| compound | symmetry | case | functional | remark | result | experiment |
|---|---|---|---|---|---|---|
| orthorhombic Zr2SiPb | Pmn21, #31 | - | PBE+rVV10L | - | calculated electronic band gap 0.00 eV | - |
| rhombohedral PbSi5N8 | R-3m, #166 | biaxial ε_∥ = -1.5%, (0001) plane | DFT-PBE | - | calculated minimum direct band gap 1.133 eV | - |
| orthorhombic LiFeNbO4 | Imma, #74 | +2.4% strain along the [100] axis, no transverse cell relaxation | PET-OMat-S (machine-learned potential) | - | strain energy 2.444 meV per atom; tension-positive uniaxial stress 2.619 GPa | - |
| cubic RuPb2TaO6 | Fm-3m, #225 | biaxial ε_∥ = -3%, (111) plane | PET-OMat-S (machine-learned potential) | - | strain energy 17.30 meV per atom; average of the two in-plane principal stresses (tension taken as positive) -7.259 GPa | - |
| hexagonal TlGaSeTe | P-6m2, #187 | -1.5% strain applied along the [1-100] axis | PBE+D3(BJ) | - | atomic volume 29.7 Å^3/atom | - |
| In2AlP2As | P3m1 | -1.5% biaxial strain in the (0001) plane | GW (G₀W₀@PBE) | - | calculated minimum direct band gap 1.446 eV | - |
| Nb3Co3Ge2Si | P-62m | - | DFT (LDA) | - | DOS at the Fermi level 1.014 states/eV per atom | - |
| triclinic Ca2CoTe3O9 | P-1, #2 | - | PBE+U | - | magnetic moment 0.00 μB/atom | - |
| tetragonal Pb2AlNbO6 | P4/mmm, #123 | biaxial ε_∥ = -1%, (001) plane | mBJ | - | calculated electronic band gap 1.46 eV | - |
| cerium tritelluride (CeTe3) | - | 2D slab, +1% in-plane biaxial strain | r2SCAN+rVV10 | - | largest local spin magnetic moment μ_spin 0.835 μB | - |
| hexagonal niobium monoarsenide (NbAs) | P63/mmc, #194 | - | DFT-PBE | - | ρλ figure of merit for basal-plane transport 25.49 10⁻¹⁶ Ω m²; ρ_0 × λ (∥ c) 23.74 10⁻¹⁶ Ω m² | - |
| monoclinic CaFe2SiO6 | Cc, #9 | - | PBE+U | - | ΔE_f -2.53 eV/atom | - |
| monoclinic GeSi3C3Sn | Pm, #6 | - | WC | - | density of states N(E) averaged over approximately E_F ± 0.2 eV 0.106 states/eV per atom | - |
| rhombohedral ordered RuSn0.25Si0.75 | R3, #146 | - | r2SCAN+rVV10 | - | atomic volume 14.1 Å^3/atom | - |
| copper (Cu) | - | - | DFT (LDA) | - | atomic volume 10.9 Å^3/atom | volume 11.81 Å³/atom (diffraction) |
| monoclinic NiZnS2 | C2/m, #12 | - | DFT-PBE | doubtful: it includes the strain energy of another functional's geometry | ΔE_f -0.35 eV/atom | - |
| trigonal Al4ZrC4 | P-3m1, #164 | -1% strain applied along the [1-100] axis | DFT-r2SCAN | - | a-axis lattice constant 3.318 Å; unit-cell edge length c 22.02 Å; crystallographic density D_x 3.885 g/cm^3; ⟨d_NN⟩ 2.034 Å; distance from aluminum to the closest atom in its first coordination shell 1.916 Å; d_max from Al to its first coordination shell 2.184 Å | unstrained Al4ZrC4 (P-3m1): a = 3.325, c = 21.972 Å (X-ray powder diffraction) |
| germanium monophosphide (GeP) | - | 2D slab | DFT (LDA) | - | electron affinity χ 4.21 eV | - |
| monoclinic Hf2ZrS6 | C2/m, #12 | (001) biaxial strain, ε_∥ = +3%, ε_⊥ = 0 | PBE+D3(BJ) | - | hole conductivity effective mass (directional harmonic mean) 0.756 m_e; strain energy 19.02 meV per atom; average of the two in-plane principal stresses (tension taken as positive) 4.542 GPa | - |
| monoclinic ordered LiTa0.5Nb0.5O3 | C2, #5 | - | DFT-PBE | - | calculated electronic band gap 3.76 eV | - |
| orthorhombic Zn3S2Se | Imm2, #44 | biaxial ε_∥ = -1%, (010) plane | revPBE | - | calculated electronic band gap 1.82 eV | - |
| PtTa2P3F3 | Cm | - | PBE+D3(BJ) | - | crystallographic density D_x 8.120 g/cm^3; ⟨d_NN⟩ 2.194 Å; a-axis lattice constant 12.43 Å; lattice parameter b 2.744 Å; unit-cell edge length c 9.358 Å; lattice angle β of the conventional cell 115.0 degrees | - |
| trigonal Sc2Ge2S5 | P-3m1, #164 | - | DFT (LDA) | - | calculated minimum direct band gap 0.860 eV | - |
| cubic ordered CsTa0.5Nb0.5O3 | Fm-3m, #225 | - | DFT-PBE | - | CBM effective mass 0.41 m_e | - |
| orthorhombic AuCuO | Cmme, #67 | - | PBE+U | - | CBM effective mass 0.55 m_e | - |
| B2 PdBe | Pm-3m, #221 | - | DFT-r2SCAN | - | density of states N(E) averaged over approximately E_F ± 0.2 eV 0.397 states/eV per atom; average electron speed at the Fermi level 6.252 10⁵ m/s; melting point 1570 K | melting point 1738 K |
| cubic indium metal (In) | Im-3m, #229 | +2% strain along the [111] axis, no transverse cell relaxation | revPBE+SOC | - | density of states N(E) averaged over approximately E_F ± 0.2 eV 0.477 states/eV per atom; average electron speed at the Fermi level 14.20 10⁵ m/s | - |
| Pb2MgMoO6 | I4/m | - | HSE06@PBE | - | calculated minimum direct band gap 3.627 eV | - |
| zinc-blende GaN | F-43m | - | r2SCAN+D4 | - | static ε_r 9.8 | static permittivity 9.4 (zincblende, 300 K) |
| cubic perovskite SrNbO3 | Pm-3m | - | MACE-MPA-0 (machine-learned potential) | without LO-TO splitting | ω_max(Γ) 538 cm⁻¹ | - |
| tetragonal ordered Mo0.5W0.5O3 | P4mm, #99 | biaxial ε_∥ = +1.2%, (110) plane | DFT-PBE | doubtful: the cells may differ in a second way, such as a distortion that only some of them made, so their differences needn't come from the stated change | calculated electronic band gap 0.37 eV | - |
| cubic ordered In0.25Al0.75As | P-43m, #215 | +1.5% strain applied along the [001] axis | GFN1-xTB (tight binding) | - | strain energy 0.563 meV per atom; tension-positive uniaxial stress 0.546 GPa | - |